Calculated properties

F₄Hg₃Tl₄ (Pmm2, #25); optB86b-vdW; cell volume per atom: 24.5 A^3/atom
AsH₂K (Cm, #8); r²SCAN; cell volume per atom: 21.6 A^3/atom
Na16In2S7 (I4/mmm); r2SCAN+rVV10; cell volume per atom: 23.3 A^3/atom
ordered KScSe₁.₅S₀.₅ (R3m, #160); r2SCAN+rVV10; cell volume per atom: 24.9 A^3/atom
BaS₃ (barium trisulfide) (P4̄2₁m, #113); r2SCAN+rVV10; cell volume per atom: 24.6 A^3/atom; vs measured: BaS3 (P21212): volume 24.16 Å³/atom (diffraction)
γ′-gallium monoselenide; HSE; cell volume per atom: 27.7 A^3/atom; vs measured: GaSe (P63/mmc): volume 24.24 Å³/atom (diffraction)
Cs₂LiPS₄ (C2, #5); r²SCAN; cell volume per atom: 30.7 A^3/atom
BCa₂N₅ (C2/m, #12); r²SCAN; cell volume per atom: 15.3 A^3/atom
NaGaH₄ (sodium tetrahydridogallate) (Cmcm, #63); r²SCAN; cell volume per atom: 13.0 A^3/atom; vs measured: volume 13.32 Å³/atom (diffraction)
LiAl(CN2)2 (I-42d); r2SCAN+D4; cell volume per atom: 12.4 A^3/atom
Ca₂H₂Te₃ (R3̄m, #166); r2SCAN+rVV10; cell volume per atom: 28.1 A^3/atom
AlSbTeZn (Cc, #9); r2SCAN+rVV10; cell volume per atom: 28.7 A^3/atom
KNbS₂ (P6₃/mmc, #194); rev-vdW-DF2; cell volume per atom: 19.9 A^3/atom; vs measured: volume 19.65 Å³/atom (diffraction)
BiSeI (P21/m); r2SCAN+rVV10; cell volume per atom: 36.1 A^3/atom; vs measured: BiSeI (Pnma): volume 32.34 Å³/atom (293 K, diffraction)
Be₃Ca₃O₁₂W₂ (Ia3̄d, #230); r²SCAN; cell volume per atom: 10.5 A^3/atom
KLi₂P₂Th (P3̄m1, #164); r²SCAN; cell volume per atom: 27.3 A^3/atom